Calculated properties

formula & symmetry & system & method & remark & result & experiment \\
\hline
Cd2Se3Zn (11-20) surface & P3m1 & 10.5 Å film & HISS & - & theoretical direct band gap 2.623 eV & bulk Cd2Se3Zn (alloy, P63mc): band gap = 1.99 eV (295 K, photoluminescence) \\
NiPtBi2O8 & P2/m & Sb substituting for Bi, 1 in 4 & PBEsol & doubtful & substitution energy E_sub -1.67 eV & - \\
CuF5Zn & C2/c & neutral vacant zinc site, 28-atom cell & HSE06 & not the ground state; doubtful & theoretical largest energy gap near the Fermi level 0.728 eV & - \\
MAX-phase CGaMo2 & - & substitutional cadmium on the gallium site, 1 in 8 & r²SCAN & - & density of electronic states g(E) within roughly 0.4 eV on either side of the Fermi level 0.544 states/eV per atom & - \\
CoCuCrS4 & P222 & - & PBEsol+DMFT & - & maximum long-time d-shell magnetic moment in the paramagnetic phase 1.378 Bohr magnetons; largest instantaneous d-shell moment m_inst 1.906 Bohr magnetons & - \\
Al2Ga3P4Sb & R3m & - & r²SCAN & - & cell volume per atom 21.9 A^3/atom & - \\
FeCoPd2 & I4/mmm & (100) surface, 5.6 Å film & PBEsol & - & density of electronic states g(E) within roughly 0.2 eV on either side of the Fermi level 1.231 states/eV per atom; spin polarization around the Fermi energy -76.09 % & - \\
InRuSc & - & slab model of the (10-10) surface, about 11 Å thick (on the ordered crystal's own axes), with Ge for the outermost In & PBEsol & - & average nearest-neighbor distance 2.593 Å; separation of the outermost nuclei along the surface normal 9.021 Å; first-neighbor distance from a substitutional site to the film's host atoms 2.417 Å & - \\
chalcopyrite AgAlS2 & - & substitutional rhodium on the aluminum site, 1 in 8 & r²SCAN & - & substitution energy E_sub 4.03 eV & - \\
S8Sc6Zr & Fm-3m & - & r2SCAN+SOC & - & density of electronic states g(E) within roughly 0.4 eV on either side of the Fermi level 0.487 states/eV per atom & - \\
AtNTh & P4/nmm & 2D form, 1 layer & HSE06+D3(BJ) & - & theoretical direct band gap 3.730 eV; directionally averaged hole effective mass (harmonic mean) 0.392 m₀ & - \\
L21 AlCu2Mn (110) surface & - & 8.3 Å film & TM & doubtful & spin polarization around the Fermi energy -18.85 % & - \\
monoclinic Cu2S3Si (010) surface & Cc & 16.6 Å film & PBEsol & - & ionization potential 5.29 eV & - \\
CoCrP2 & P21/m & - & LDA & - & density of electronic states g(E) within roughly 0.2 eV on either side of the Fermi level 0.642 states/eV per atom & - \\
O4SiZr & I41/amd & substitutional tungsten on the zirconium site, 1 in 8 & TASK & - & total spin moment ms of the cell 1.996 Bohr magnetons; largest local magnetic moment (spin contribution) 1.715 Bohr magnetons & - \\
SrAu2Al2 & P4/nmm & (100) surface, 8.9 Å film & N12 & - & density of electronic states g(E) within roughly 0.2 eV on either side of the Fermi level 0.493 states/eV per atom & - \\